With RPBE, we obtain for an atomically thin sheet of indium monotelluride a VBM depth below vacuum of 5.3 eV.
With PBE+D3, we obtain for a P_{Se} center (site 1 of 3) in Sb₂As₂Se₃Te₃ [Cm, No. 8] (1 in every 9 substituted) (remark: doubtful: it includes the strain energy of another functional's geometry) a substitutional energy of 1.1 eV.
Calculations on the chromium (111) surface [Im-3m, No. 229] (4.9 Å thick film) with r2SCAN+rVV10 yield a vacuum work function of 4.3 eV. Experimentally, Cr (Im-3m) has a work function of 4.6 eV (average value).
With PBEsol, we obtain for Sn₃GeSi₂N₈ [Pm, No. 6] a cell parameter a of 8.233 Å, a lattice parameter b of 3.176 Å, a lattice parameter c of 8.263 Å, a mass density of 5.272 g cm⁻³, a nearest-neighbor distance averaged over all atoms of 1.843 Å and a cell angle beta (conventional cell) of 119.5 °.
With LDA, we obtain for a neutral V_{Sn} center in SnSc₂Te₄ (tin scandium telluride) [R-3m, No. 166] (28-atom host supercell, chemical potentials taken from the elemental phases) (remark: doubtful: it includes the strain energy of another functional's geometry) a defect formation energy of 0.6 eV.
With PBE, we obtain for RbLuOS [R3m, No. 160] (remark: without LO-TO splitting) an ω_max(Γ) of 363 cm^-1.
Calculations on the Ge₂Si (100) surface [Pmn2₁, No. 31] (7.8-Å-thick slab passivated with hydrogen) with LDA yield a calculated electronic band gap of 1.1 eV.
Calculations on an atomically thin sheet of HfSSe [P2/m, No. 10] (layer count 2) with PBE+D3(BJ) yield a nearest-neighbor distance averaged over all atoms of 2.581 Å, a separation of the outermost nuclei along the surface normal of 9.238 Å and a mean layer spacing of 5.983 Å.
Calculations on SrPb₂Ti₃O₉ (strontium lead titanium oxide) [P4mm, No. 99] with PBE yield a cell parameter a of 3.857 Å and a lattice parameter c of 13.61 Å.
With PET-MAD-S 1.6 (machine-learned potential), we obtain for Y₂Sc₃N₅ (yttrium scandium nitride) [C2/m, No. 12] a formation energy of -2.1 eV per atom.
Calculations on a H_{O} center in cupric oxide [P4₂/mmc, No. 131] (1 in every 16 substituted) with r2SCAN yield a substitutional energy of 2.1 eV.
Calculations on an Ag_{Pt} center in intermetallic PtHg₂GaPb₂ [R-3m, No. 166] (1 in every 4 substituted) with r2SCAN+rVV10 yield an electronic DOS in a window of about ±0.4 eV centered on the Fermi energy of 0.357 states/eV per atom.
With LDA, we obtain for the cotunnite strontium fluoride (001) surface (3.7 Å thick film) a VBM depth below vacuum of 8.4 eV. In experiments on SrF2 (Fm-3m), the ionisation energy is 10.96 eV (printed as work function, Fermi energy plus half the gap).
Calculations on Sc₃Al₂N₅ (scandium aluminum nitride) [Immm, No. 71] with PBEsol yield a mass density of 4.258 g cm⁻³, a nearest-neighbor distance averaged over all atoms of 2.106 Å, a cell parameter a of 3.034 Å, a lattice parameter b of 4.389 Å, a lattice parameter c of 15.16 Å and an average bond length from Al to its 6 closest atoms of 2.107 Å.
With MACE-MPA-0 (machine-learned potential), we obtain for a neutral Ga_{Mo} center in A15 Mo₃Ga (supercell size: 32 atoms, chemical potential limit: Ga-rich) a defect formation energy of 0.4 eV.
Calculations on the rock-salt manganese(II) oxide (001) surface (11.1 Å thick film) with LDA (remark: not the ground state) yield an electronic DOS in a window of about ±0.2 eV centered on the Fermi energy of 0.308 states/eV per atom, a spin polarization near the Fermi level of 40.34 % and a maximum site-projected spin moment of 4.772 μ_B.
Calculations on Si₃C₅ [P-43m, No. 215] with r2SCAN yield a cell volume per atom of 9 Å3/atom.
With PBEsol, we obtain for a neutral V_{Sn} center (site 2 of 2) in SnSi₂ (tin silicide) [P3m1, No. 156] (calculated in a cell of 24 atoms) a mean outward relaxation of the nearest neighbours around the defect of -0.790 Å and a maximum host-atom displacement of 2.664 Å.
With LDA+SOC, we obtain for an Al_{Ge} center in Ge₂Ti₂Te₅ [P-3m1, No. 164] (25% Al doping) (remark: doubtful) an electronic DOS in a window of about ±0.4 eV centered on the Fermi energy of 0.715 states/eV per atom.
With LDA, we obtain for the intermetallic NiFe (100) surface [Pmmn, No. 59] (5.0 Å thick film) a net magnetization of 1.7 Bohr magnetons per atom.
Calculations on a Te_{As} center in Al₂PAs [P-4m2, No. 115] (1 in every 8 substituted) with PBEsol yield a cell parameter a of 3.947 Å, a lattice parameter c of 5.620 Å, an average distance from the dopant site to its 4 nearest neighbors of 2.694 Å and a volume change per atom of 1.070 %.
With LDA, we obtain for zinc-blende cadmium selenide a cell volume per atom of 27 Å3/atom. In experiments on CdSe (P63mc), the volume is 28.05 Å³/atom (diffraction).
Calculations on a sheet of Mo3Se5S with GFN1-xTB (tight binding) yield a calculated electronic band gap of 1.3 eV.
Calculations on the AuInAsCl (100) surface [Pmn2₁, No. 31] (6.1 Å thick film) with PBE yield an E_surf of -0.1 J m⁻².
With r2SCAN, we obtain for HfTiSi₄ (hafnium titanium silicide) [C2/m, No. 12] an electronic DOS in a window of about ±0.4 eV centered on the Fermi energy of 0.253 states/eV per atom.
Calculations on intermetallic Ir₂GaPb [P-6m2, No. 187] with PBE yield a cell parameter a of 3.934 Å, a lattice parameter c of 5.763 Å, a mass density of 14.22 g cm⁻³, a nearest-neighbor distance averaged over all atoms of 2.640 Å and a min. internuclear distance of 2.588 Å.
Calculations on an As_{S} center in rock-salt magnesium sulfide (1 in every 27 substituted) with HSE06 yield a net spin magnetization integrated over the cell of 1 μ_B and a maximum site-projected spin moment of 0.309 μ_B.
Calculations on an atomically thin sheet of InCr₃O₄Cl₄ [Pmm2, No. 25] (1 ML) with r2SCAN+rVV10 yield a net magnetization of 0.8 Bohr magnetons per atom.
Calculations on a (001) slab of palladium diarsenide (about 9 Å thick, with bismuth in place of the outermost arsenic) with r2SCAN yield an electronic DOS in a window of about ±0.2 eV centered on the Fermi energy of 0.482 states/eV per atom.
With PBE0@PBE, we obtain for an atomically thin sheet of γ-gallium selenide [R3m, No. 160] (1 ML) a VBM depth below vacuum of 6.7 eV. Experimentally, GaSe (P-6m2) has an ionisation energy of 5.4 eV (ultraviolet photoemission in ultrahigh vacuum).
Calculations on NiSiAs [F-43m, No. 216] with LDA (remark: doubtful: the cell is unstable against strain in DFT) yield a c11 of 183.7 GPa, a c12 of 123.1 GPa and a c44 of -21.15 GPa.
With PBE, we obtain for BaSrZrTiO₆ [F-43m, No. 216] a CBM effective mass of 0.63 m0.